Within r2SCAN meta-GGA, orthorhombic KLu2F7 in #65 is found to have a density ρ of 5.34 g cm⁻³, a formation energy with respect to competing phases of 38 meV per atom and an E_coh per atom of 5.65 eV per atom.
tetragonal LaRu2As2 in #139 was studied in r2SCAN meta-GGA, where its shear modulus μ equals 56 GPa and its Young's modulus E equals 144 GPa.
Within r2SCAN meta-GGA, monoclinic Y2ZrO5 in #15 is found to have a formation enthalpy of -3.77 eV per atom.
Within r²SCANh, monoclinic LiBaIn3N4 in #8 is found to have a calculated minimum direct band gap of 1.45 eV and a density ρ of 6.52 g cm⁻³.
Within r²SCAN+rVV10, orthorhombic V2(PO4)N in #43 is found to have a density ρ of 3.92 g cm⁻³ and an E_coh per atom of 5.89 eV per atom.
As measured, ZnPS3 (C2/m) has a band gap of 3.4 eV. Within HSE06 hybrid DFT, monoclinic ZnPS3 in #12 is found to have a calculated energy gap of 3.19 eV.
ScCrO2F2 in I41md was studied in r2SCAN meta-GGA, where its formation enthalpy equals -3.31 eV per atom.
Within r2SCAN meta-GGA, tetragonal CaRuSi in #129 is found to have a formation enthalpy of -0.72 eV per atom.
trigonal BiGeSbO6 in #149 was studied in HSE06 hybrid DFT, where its calculated energy gap equals 3.79 eV.
orthorhombic RbK2BO3 in #59 was studied in r2SCAN meta-GGA, where its density ρ equals 1.94 g cm⁻³ and its E_coh per atom equals 4.29 eV per atom.
monoclinic RbCrCl3 in #14 was studied in r²SCAN+rVV10, where its density ρ equals 3.16 g cm⁻³ and its E_coh per atom equals 3.54 eV per atom.
Within r2SCAN meta-GGA, rhombohedral Ni3Fe2Te2O12 in #146 is found to have a maximum atomic magnetic moment μ_max of 3.90 μ_B, a μ0M of 0.00 T and an energetic preference for ferromagnetism over the lowest-lying alternative ordering of -73.4 meV per magnetic atom.